First-principles data

When unstrained Ag2O3 (Fdd2) is measured, the volume is 12.36 Å³/atom (diffraction). When silver(III) oxide (Fdd2, no. 43) (+2.4% [001] uniaxial strain) is calculated with PBE, the V/N is 13 Å^3/atom. We ran PBE on Ag4AlLa2Zn (R-3m, no. 166) and found that its V/N is 23 Å^3/atom. When MoS2Te2W (P-6m2, no. 187) is calculated with rVV10, the V/N is 22 Å^3/atom. When Pb4SnSe5 (R-3m) is calculated with PET-OMat-S (machine-learned potential), the V/N is 30 Å^3/atom. We ran PBEsol on NaPd10Y (P6/mmm, no. 191) (+1.6% [0001] uniaxial strain) and found that its V/N is 17 Å^3/atom. When ordered W0.25Mo0.75S2 (Pmm2, no. 25) is calculated with PBE+D3(BJ), the V/N is 17 Å^3/atom. When PbSnSSe (Pmm2) (-4.5% uniaxial strain along [001]) is calculated with PET-OMat-S (machine-learned potential), the V/N is 28 Å^3/atom. When KLaTi2O6 (P4/mmm) (-1.5% biaxial strain in the (100) plane) is calculated with LDA, the V/N is 11 Å^3/atom. When AsCdHgI (R3m, no. 160) (-1% equibiaxial strain in (0001)) is calculated with PBE, the V/N is 37 Å^3/atom. When CoPd5Sn2 (Pmm2, no. 25) (at a pressure of 2.5 GPa) is calculated with PET-OMat-S (machine-learned potential), the V/N is 16 Å^3/atom. When Hf2NaO6Sc (I-42m, no. 121) is calculated with MACE-MPA-0 (machine-learned potential), the V/N is 13 Å^3/atom. Experimentally, AlAs (F-43m) has a volume of 22.67 Å³/atom (diffraction). We ran PET-OMAD-S (machine-learned potential) on wurtzite AlAs (P63mc) and found that its V/N is 23 Å^3/atom. We ran PET-OMAD-S (machine-learned potential) on AuCu2Sn (Pmmn, no. 59) and found that its V/N is 15 Å^3/atom. We ran SevenNet-l3i5 (machine-learned potential) on CaF4Mn (I4/mcm, no. 140) (-1.2% equibiaxial strain in (001)) and found that its V/N is 13 Å^3/atom. We ran PBEsol on C4PbSi3 (P3m1, no. 156) (+0.75% [11-20] uniaxial strain) and found that its V/N is 12 Å^3/atom. When ScTaB4 (Pmmm) is calculated with PET-OMAD-S (machine-learned potential), the V/N is 9 Å^3/atom. We ran LDA on ordered Si0.5Ge0.5 (P3m1, no. 156) and found that its V/N is 21 Å^3/atom. When unstrained PtSi (Pnma) is measured, the volume is 14.95 Å³/atom (diffraction). We ran PBEsol on orthorhombic platinum silicide (Pnma, no. 62) (+1% [001] uniaxial strain) and found that its V/N is 15 Å^3/atom. In the lab, MoN (P63mc) shows a volume of 10.01 Å³/atom (diffraction). We ran PBE on NiAs-type molybdenum mononitride and found that its V/N is 10 Å^3/atom. Experiment gives Fe3Si (Fm-3m) at ambient pressure a volume of 11.34 Å³/atom (diffraction). When D03 triiron silicide (at a pressure of 5 GPa) is calculated with r2SCAN (remark: doubtful), the V/N is 11 Å^3/atom. When Al4Co (Ccce, no. 68) is calculated with PBEsol, the V/N is 16 Å^3/atom. When ordered Ge0.5Si0.5O2 (I-4, no. 82) (+1.5% equibiaxial strain in (110)) is calculated with PET-OMat-S (machine-learned potential), the V/N is 16 Å^3/atom. We ran PBE+D3(BJ) on ordered W0.5Mo0.5S2 (P-6m2, no. 187) and found that its V/N is 17 Å^3/atom. We ran PBEsol on HfO6Zr2 (I4/mmm, no. 139) (at a pressure of 6 GPa) and found that its V/N is 11 Å^3/atom.